DFT results

The (101) surface of Co3TiO8 in P21/c was studied in r²SCAN, where its work function equals 7.24 eV.

Within HSE, tetragonal ZnS in P4₂/mnm (temperature: 300) is found to have a phonon thermal conductivity in the direction of highest conductivity at 300 K from HSE06 Boltzmann transport calculations of 22.29 W/(m K), a directionally averaged lattice thermal conductivity κL of the isotopically pure crystal at 300 K from the HSE06 phonon BTE of 19.07 W/(m K), a HSE06-BTE ratio of four-phonon to total scattering for heat-conducting modes at T = 300 K of 15.7 %, a thermal-conductivity-weighted median phonon mean free path at 300 K from HSE06 BTE calculations of 263.2 nm, a lattice thermal conductivity along the a axis at 300 K from the Boltzmann transport equation with HSE06 of 16.14 W/(m K) and a b-axis lattice thermal conductivity at 300 K (HSE06, phonon BTE) of 16.14 W/(m K). In the lab, ZnS (wurtzite, P63mc) shows a thermal conductivity of 27 W/(m K) (in the basal plane).

Within r²SCAN, the orthorhombic MnO₂ (110) surface in Pbcn is found to have an ionisation energy of 7.02 eV.

Within r²SCANh, wolframite InNbO₄ is found to have an atomic volume of 12.0 Å3/atom. In experiments on it, the volume is 11.96 Å³/atom (diffraction).

Within r²SCAN, monoclinic HfO₂ is found to have a bulk modulus of 207 GPa. Experiment gives HfO2 (P21/c) a bulk modulus of 195 GPa (X-ray diffraction under pressure).

cubic ZnO in Fm3̄m (temperature: 300) was studied in Boltzmann equation in PET-MAD, on a structure that the potential relaxed and DFT didn't, where its mean phonon thermal conductivity κph at 300 K from the Peierls-Boltzmann equation with a learned interatomic potential equals 10.97 W/(m K), its lattice contribution to the thermal conductivity at 300 K, maximum over all directions (Boltzmann transport, machine-learnt potential) equals 10.97 W/(m K), its lattice contribution to the thermal conductivity at 300 K, minimized over direction (Boltzmann equation, ML interatomic potential) equals 10.97 W/(m K), its anisotropy factor κ_lat(max)/κ_lat(min) at T = 300 K from the BTE with MLIP force constants equals 1.00, its directionally averaged lattice thermal conductivity κL of the isotopically pure crystal at 300 K from the phonon BTE with an ML potential equals 11.13 W/(m K) and its mean frequency-normalised phonon linewidth at 300 K from MLIP-based Boltzmann transport equals 5.87 %. In experiments on ZnO (wurtzite, P63mc), the thermal conductivity is 60 W/(m K) (300 K).

rhombohedral HfNbC₂ in R3̄m (spin-orbit: if heavy) was studied in the Boltzmann equation for a metal (on r²SCAN's electron-phonon coupling, with PBEsol's spin-orbit correction), where its ρph(300 K) equals 21.56 μΩ cm, its r2SCAN electron-phonon resistivity at 300 K in the lowest-resistivity direction, including any SOC correction equals 19.77 μΩ cm, its ρ_max/ρ_min over directions (r2SCAN, SOC-corrected where applicable) equals 1.14, its electron MFP at 300 K (r²SCAN, incl. SOC correction if any) equals 5.1 nm, its electron transport relaxation time τtr at 300 K (Drude model, r2SCAN, incl. any SOC correction) equals 6.7 fs and its electrical resistivity of a square nanowire 8 nm wide at 300 K (r2SCAN, with any SOC correction) equals 34.6 μΩ cm.

rhombohedral Sn₄As in R3̄m was studied in r²SCAN, where its current spin polarization (I_maj − I_min)/(I_maj + I_min) equals 0.00 %, its lowest Drude plasma frequency in any crystal direction equals 5.57 eV, its max. eigenvalue of the ωp tensor equals 6.90 eV, its product of bulk resistivity and electron mean free path equals 13.4 10⁻¹⁶ Ω m², its resistivity–mean free path product along the most favorable axis equals 11.9 10⁻¹⁶ Ω m² and its resistivity scaling figure of merit ρ0 × λ (worst axis) equals 17.7 10⁻¹⁶ Ω m².

Within r²SCAN+U, monoclinic ZnNi₄O₅ in C2/m is found to have a maximum magnetic moment on an individual atom of 1.67 Bohr magnetons, a net magnetization of 0.00 T and a magnetic energy difference ΔE = E_other − EFM (lowest-energy other order) of -81 meV per magnetic atom.

Within r²SCAN, orthorhombic BaLaAlO₄ in P2₁2₁2₁ is found to have an atomic volume of 14.9 Å3/atom.

Within r²SCAN, the (02-21) surface of Na2HfF6 in P-3m1 (remark: perhaps lowered by a distortion) is found to have an E_surf of 0.20 J m⁻².

Within r²SCAN with the gap of VASP's G0W0@r²SCAN, with independent particles, rhombohedral ZnMn₃O₇ in R3̄ (gap: G0W0, wavelength: 365, period: 100, width: 30, height: 150) is found to have a refractive index n of the film at 365 nm of 3.04 and a 365 nm k value of the film of 0.10.

Within HSE, BePtO3 in R-3c is found to have a theoretical energy band gap of 2.57 eV.

tetragonal ordered Mg₀.₇₅Hg₀.₂₅Te in I4̄2m was studied in HSE, where its theoretical Eg (direct) equals 2.28 eV and its theoretical band gap with SOC equals 2.00 eV.

Within Boltzmann equation in PET-MAD, on a structure that the potential relaxed and DFT didn't, GaN in F-43m (temperature: 300, grain: 20) is found to have a mean phonon thermal conductivity κph at 300 K from the Peierls-Boltzmann equation with a learned interatomic potential of 219.97 W/(m K), a lattice contribution to the thermal conductivity at 300 K, maximum over all directions (Boltzmann transport, machine-learnt potential) of 219.97 W/(m K), a lattice contribution to the thermal conductivity at 300 K, minimized over direction (Boltzmann equation, ML interatomic potential) of 219.97 W/(m K), an anisotropy factor κ_lat(max)/κ_lat(min) at T = 300 K from the BTE with MLIP force constants of 1.00, a directionally averaged lattice thermal conductivity κL of the isotopically pure crystal at 300 K from the phonon BTE with an ML potential of 319.56 W/(m K) and a mean frequency-normalised phonon linewidth at 300 K from MLIP-based Boltzmann transport of 0.15 %. Experiment gives GaN (phase not stated) a thermal conductivity of 2.3 W/(cm K) (single crystal, 298 K, freestanding, 200 um thick, steady-state four-probe).

Within AMSET without the carriers' screening of phonons (r²SCAN's bands fitted to HSE06's, with spin-orbit coupling), monoclinic ordered CdSe₁.₅S₀.₅ in Pm is found to have a Seebeck coefficient calculated with AMSET at 600 K and a hole concentration of 10¹⁹ cm⁻³ of 425 uV/K, a polar optical phonon scattering rate of holes in the pure crystal at 600 K of 204.3 per ps and a polar optical phonon (POP) fraction of intrinsic hole scattering at 600 K of 95 %.

SrAg6Al4Ge2O12 in C2/m was studied in r²SCAN, where its atomic volume equals 12.4 Å3/atom.

Within GGA-PBEsol, cubic ordered FeGe₀.₂₅Si₀.₇₅ in Im3̄m is found to have a volumetric mass density of 7.47 g cm⁻³, a formation energy with respect to competing phases of 61 meV/atom and a N(EF) of 0.20 per eV per atom.

alpha-PbO2-type SnO₂ in Pbcn (temperature: 300) was studied in r²SCAN, where its phonon thermal conductivity along the c axis at 300 K from r2SCAN Boltzmann transport calculations equals 31.25 W/(m K). Experimentally, SnO2 (tetragonal, P42/mnm) has a thermal conductivity of 51.4 W/(m K) (single crystal, along c, 298 K, laser flash).

Within r²SCAN, ReRuOsB6 in Pmn21 is found to have a ΔEf of -0.32 eV/atom.

orthorhombic Mg₂FeGaAl₂O₈ in Imm2 was studied in r²SCAN+U, from the elastic constants, where its longitudinal elastic wave velocity of the polycrystalline aggregate equals 8.86 km/s, its transverse elastic wave velocity vt of the polycrystalline material equals 4.92 km/s and its Debye temperature θD calculated from elastic constants equals 758 K.

Within Ziman's formula (on r²SCAN's electron-phonon coupling, with PBEsol's spin-orbit correction), HfZr2B6 in R-3m (spin-orbit: if heavy) is found to have a temperature coefficient of the phonon-limited resistivity at 300 K (r2SCAN, with any spin-orbit correction) of 0.512 % per K.

Within r²SCAN, the (120) surface of ZnTiN2 in Pna21 is found to have an E_surf of 1.75 J m⁻².

Within r²SCAN, orthorhombic InSn₂Te₂Se in Imm2 is found to have a rigidity modulus of 17 GPa and a Young's modulus E of 43 GPa.

Within r²SCAN+U, monoclinic Pr₂CoTiO₆ in P2₁/c is found to have an atomic volume of 12.2 Å3/atom.

Within r²SCAN, trigonal In₃O in P3̄m1 is found to have a rigidity modulus of 14 GPa and a Young's modulus E of 40 GPa.

α-cristobalite SiO₂ was studied in r²SCAN, where its theoretical energy band gap equals 6.34 eV. Experimentally, SiO2 (amorphous, fused silica) has a band gap of 9.0 eV (298 K).

Within HSE06+D3, N2O3 in P212121 is found to have an atomic volume of 15.1 Å3/atom. As measured, it has a volume of 14.18 Å³/atom (diffraction).

monoclinic Li₂Pt₂As in C2/c was studied in r²SCAN, where its volumetric mass density equals 9.37 g cm⁻³, its formation energy with respect to competing phases equals 54 meV/atom, its cohesion energy equals 4.11 eV/atom and its N(EF) equals 0.12 per eV per atom.

Within r²SCAN, L12 Mg3In in Pm-3m is found to have a net magnetic moment μ of 0.00 Bohr magnetons per atom.

BaLa4Ti4O15 in P3c1 was studied in r²SCAN, where its net magnetic moment μ equals 0.00 Bohr magnetons per atom.

Within r²SCAN, the orthorhombic ScPtCd (130) surface in Cmcm is found to have an E_surf of 1.12 J m⁻².